DFT results

With PET-OMat-S (machine-learned potential), we obtain for Fe7 Mn1 (I4/mmm, no. 139) a VRH shear modulus G of 82.21 GPa, a Hill-averaged Young's modulus of 207.9 GPa, a C11 of 269.4 GPa, a C12 of 62.27 GPa, a C13 of 109.5 GPa and a C33 of 223.8 GPa.
Calculations on Ga3 Mg2 Si4 Sr2 Zn1 (Cm, no. 8) with PET-OMat-S (machine-learned potential) yield a cell volume per atom of 21 Å³ per atom.
Calculations on 3R-tantalum diselenide (at a pressure of 8 GPa) with HISS yield a theoretical band gap of 0.0 eV. In the lab, TaSe2 (R3m) at ambient pressure shows a band gap of 0 eV (a metal, no gap).
With r²SCAN+D3(BJ), we obtain for W3TaSe8 (P-6m2) a theoretical band gap of 0.0 eV.
Calculations on B4 Ta3 (Immm, no. 71) (under uniaxial strain of +1.5% in the [001] direction, other dimensions fixed) with r2SCAN meta-GGA yield a theoretical band gap of 0.0 eV.
With PBEsol+DMFT, we obtain for LiNbFeSn (F-43m) a maximum dynamically screened moment of a d shell in the paramagnetic state of 0.008 μ_B and a largest unscreened (instantaneous) d-shell local moment of 1.741 μ_B.
Calculations on SrCrO2 (P4/mmm) (on the lattice of SrCuO2) with r2SCAN meta-GGA yield a DOS within ~0.2 eV of E_F of 0.297 states/eV per atom, a Fermi velocity averaged over the Fermi surface of 1.692 10⁵ m/s, an electron spin polarization in an energy window around E_F of 74.45 % and a largest on-site spin moment of 3.433 μ_B.
With optB86b-vdW, we obtain for C12H11Cl3CoN6 (P-1, no. 2) (at a pressure of 1 GPa) a largest on-site spin moment of 2.401 μ_B.